r²SCAN predicts that TcN (P63/mmc, #194) has a mean atomic volume of 9.6 A^3/atom.

r²SCAN predicts that MgOsB4 (Cmmm) has a mean atomic volume of 9.5 A^3/atom.

r2SCAN+D4 gives V2Te4O13 (P21/c, #14) a mean atomic volume of 14.8 A^3/atom.

r²SCAN gives Na2PdO2 (Immm, #71) a mean atomic volume of 13.4 A^3/atom.

r²SCAN gives K3AuS (Pm-3m) a mean atomic volume of 42.5 A^3/atom.

r²SCAN predicts that YScB4C2 (Immm, #71) has a mean atomic volume of 10.8 A^3/atom.

r²SCAN gives Pr4As3 (I-43d) a mean atomic volume of 26.9 A^3/atom.

r2SCAN+rVV10 gives LiLaI2 (P-6m2, #187) a mean atomic volume of 29.3 A^3/atom.

GGA-PBEsol predicts that RbBaLaTi3O9 (Cm, #8) has a mean atomic volume of 12.3 A^3/atom.

r²SCAN gives tetragonal AgGaS2 a mean atomic volume of 21.5 A^3/atom. Measurements on it find a volume of 21.30 Å³/atom (diffraction).

r2SCAN+rVV10 predicts that MgMnBr6 (R3, #146) has a mean atomic volume of 27.3 A^3/atom.

r²SCAN predicts that SrCu3Te3 (R3m, #160) has a mean atomic volume of 25.4 A^3/atom.

r²SCAN predicts that CaSnP2 (I-42d) has a mean atomic volume of 27.0 A^3/atom.

r2SCAN+rVV10 gives ZrRhGa (P-62m) a mean atomic volume of 16.7 A^3/atom.

r²SCAN gives LiPt2Cu (Imma, #74) a mean atomic volume of 13.8 A^3/atom.

r²SCAN predicts that Li2PdAg2 (I4/mmm, #139) has a mean atomic volume of 14.7 A^3/atom.